DFT results

Al3GaBP5 (#160), ε_biax = -1% in the (10-10) plane by r²SCAN → mean atomic volume 18.5 Å^3/atom
V2AlC MAX phase (P63/mmc), -0.8% biaxial strain in the (11-20) plane by GGA-PBEsol → mean atomic volume 11.6 Å^3/atom
InAu2PdCo (#156), ε_[0001] = +2%, uniaxial by PET-OMat-S (machine-learned potential) → mean atomic volume 18.8 Å^3/atom
C15H10O2 (#2) by PET-OMAD-S+D3(BJ) (machine-learned potential) → mean atomic volume 9.0 Å^3/atom; vs lab value: volume = 9.78 Å³/atom (296 K, diffraction)
Cu2AgCo9 (#2), P-1-ordered, unlike-pair fraction 67% by EAM (force field) → mean atomic volume 11.8 Å^3/atom
AlN (F-43m), at 6 GPa by r²SCAN → mean atomic volume 10.1 Å^3/atom; vs lab value: AlN (P63mc) at ambient pressure: volume = 10.43 Å³/atom (diffraction)
Na3BrI2 (#1), Cm-ordered, unlike-pair fraction 56% by GGA-PBEsol → mean atomic volume 40.5 Å^3/atom
Sb2Se2Te (#166), ε_[0001] = -1%, uniaxial by r²SCAN+D3(BJ) → mean atomic volume 28.6 Å^3/atom; vs lab value: unstrained Sb2Se2Te (R3m): volume = 28.79 Å³/atom (diffraction)
ZrIn3La3Te8 (#166) by PET-OMAD-S (machine-learned potential) → mean atomic volume 35.4 Å^3/atom
sodium hexafluorostannate(IV) (#162) by PET-OMat-S+D3(BJ) (machine-learned potential) → mean atomic volume 13.9 Å^3/atom
La2C2As4ClF (Pm) by PET-OMat-S (machine-learned potential) → mean atomic volume 25.7 Å^3/atom
Al2Pd (#225), ε_biax = -1.5% in the (110) plane by SevenNet-l3i5 (machine-learned potential) → mean atomic volume 17.3 Å^3/atom
B20 manganese silicide by r²SCAN → mean atomic volume 11.8 Å^3/atom; vs lab value: volume = 11.82 Å³/atom (diffraction)
Cu2SrO2 (#141), ε_biax = +1% in the (001) plane by r²SCAN → mean atomic volume 14.8 Å^3/atom
nickel(II) niobate (#65) by r²SCAN (remark: not the ground state) → mean atomic volume 11.3 Å^3/atom; vs lab value: NiNb2O6 (Pbcn): volume = 11.16 Å³/atom (diffraction)
AlAg6Mg5 (#71) by r²SCAN → mean atomic volume 17.6 Å^3/atom